orthorhombic CsAgCl2 by r²SCAN => lattice parameter along the a axis 4.414 Å, length of lattice vector b 19.26 Å, c lattice constant 5.646 Å, ρ 4.314 g cm⁻³, average nearest-neighbor distance ⟨d_NN⟩ 2.797 Å, smallest interatomic separation 2.530 Å [lab value: a = 4.376, b = 19.186, c = 5.685 Å (on the paper's own axes)]